Crystal & Space group & Case & Functional & Result & lab value \\
\hline
Ca$_{2}$Zn$_{2}$GeN$_{4}$ & No. 166 & - & HSE06 hybrid DFT & calculated minimum vertical gap between the valence and conduction bands 1.51 eV & - \\
Rb$_{2}$CuRhCl$_{6}$ & No. 15 & - & HSEsol & calculated minimum vertical gap between the valence and conduction bands 2.25 eV; density ρ 3.56 g/cc; energy relative to competing phases 8 meV per atom & - \\
MgBe2Se3 & Cmc21 & - & HSE06 hybrid DFT & calculated minimum vertical gap between the valence and conduction bands 3.97 eV & - \\
Na2MoO4 & I-42d & - & HSE06 hybrid DFT & calculated minimum vertical gap between the valence and conduction bands 5.96 eV & Na2MoO4 (Fd-3m): optical gap 4.57 eV (absorption edge from [F(R)hv]^2 plot, UV-Vis diffuse reflectance) \\
LiBe$_{4}$AlN$_{4}$ & No. 10 & - & HSE06 hybrid DFT & calculated minimum vertical gap between the valence and conduction bands 6.07 eV & - \\
Ba$_{2}$CdO$_{2}$S & No. 186 & - & HSE06 hybrid DFT & calculated minimum vertical gap between the valence and conduction bands 3.41 eV & - \\
Cs$_{2}$SrPbI$_{6}$ & No. 123 & - & HSEsol & calculated minimum vertical gap between the valence and conduction bands 2.34 eV; density ρ 4.37 g/cc & - \\
Na$_{3}$ScZrSe$_{5}$ & No. 8 & - & vdW-DF3-opt2 & calculated minimum vertical gap between the valence and conduction bands 0.83 eV & - \\
KBiSI$_{2}$ & No. 11 & - & HSE06 hybrid DFT & calculated minimum vertical gap between the valence and conduction bands 2.08 eV & - \\
MgC2O4 & P21/c & - & HSE06 hybrid DFT & calculated minimum vertical gap between the valence and conduction bands 5.45 eV; density ρ 2.57 g/cc; energy relative to competing phases 94 meV per atom & - \\
RbAuBr3 & C2/m & - & r²SCAN+rVV10 & calculated minimum vertical gap between the valence and conduction bands 0.51 eV & - \\
MgV$_{3}$O$_{4}$ & No. 166 & - & r²SCAN+U & calculated minimum vertical gap between the valence and conduction bands 2.44 eV & - \\
GeTe & P213 & - & HSE06 hybrid DFT & calculated minimum vertical gap between the valence and conduction bands 1.33 eV & - \\
potassium aluminate & No. 33 & - & r2SCAN meta-GGA & calculated minimum vertical gap between the valence and conduction bands 4.71 eV & - \\
Cs$_{3}$AuSn$_{2}$Sb$_{2}$ & No. 35 & - & HSE06 hybrid DFT & calculated minimum vertical gap between the valence and conduction bands 1.67 eV & - \\
Na2Al3AsTe4 & P1 & - & HSEsol & calculated minimum vertical gap between the valence and conduction bands 2.54 eV; density ρ 3.86 g/cc & - \\
Li4SrN2 & I41/amd & - & HSE06 hybrid DFT & calculated minimum vertical gap between the valence and conduction bands 2.13 eV; density ρ 2.49 g/cc; energy relative to competing phases -14 meV per atom & - \\
Na$_{4}$CuF$_{5}$ & No. 166 & - & HSE06 hybrid DFT & calculated minimum vertical gap between the valence and conduction bands 5.05 eV & - \\
ZnBeCr4S8 & F-43m & - & HSE06 hybrid DFT & calculated minimum vertical gap between the valence and conduction bands 2.41 eV & - \\
La4Sn2BrCl3 & P-3m1 & - & HSE06 hybrid DFT & calculated minimum vertical gap between the valence and conduction bands 0.62 eV & - \\
RbBi$_{2}$F$_{7}$ & No. 164 & - & HSE06 hybrid DFT & calculated minimum vertical gap between the valence and conduction bands 6.51 eV; density ρ 6.72 g/cc; energy relative to competing phases 88 meV per atom & - \\
Li3NbO4 & I-43m & - & HSE06 hybrid DFT & calculated minimum vertical gap between the valence and conduction bands 5.65 eV; density ρ 4.00 g/cc; energy relative to competing phases -31 meV per atom & - \\
spinel MgRh$_{2}$O$_{4}$ & - & non-spin-polarized & DFT (PBE) & calculated minimum vertical gap between the valence and conduction bands 1.09 eV & - \\
Rb$_{6}$V$_{11}$O$_{28}$ & No. 1 & - & r2SCAN meta-GGA & calculated minimum vertical gap between the valence and conduction bands 0.20 eV & - \\
Li$_{3}$B$_{5}$O$_{9}$ & No. 5 & - & r2SCAN meta-GGA & calculated minimum vertical gap between the valence and conduction bands 5.41 eV & - \\
CoCrVO$_{5}$ & No. 15 & - & PBE+U & calculated minimum vertical gap between the valence and conduction bands 1.69 eV & - \\
calcium magnesium silicide & No. 62 & - & r2SCAN meta-GGA & calculated minimum vertical gap between the valence and conduction bands 0.73 eV & band gap 0.26 eV (photoemission) \\
Li$_{2}$FeAlO$_{4}$ & No. 121 & - & r2SCAN meta-GGA & calculated minimum vertical gap between the valence and conduction bands 2.43 eV & - \\
NaLu2AuTe4 & R3m & - & HSE06 hybrid DFT & calculated minimum vertical gap between the valence and conduction bands 1.96 eV & - \\
CsRbTc2I6 & Fm-3m & - & r2SCAN meta-GGA & calculated minimum vertical gap between the valence and conduction bands 1.54 eV & - \\
Cu$_{2}$Mg$_{2}$Se$_{2}$S & No. 160 & - & HSEsol & calculated minimum vertical gap between the valence and conduction bands 2.12 eV; density ρ 5.00 g/cc; energy relative to competing phases 19 meV per atom & - \\
Tl$_{3}$SbS$_{4}$ & No. 2 & - & HSE06 hybrid DFT & calculated minimum vertical gap between the valence and conduction bands 2.40 eV & - \\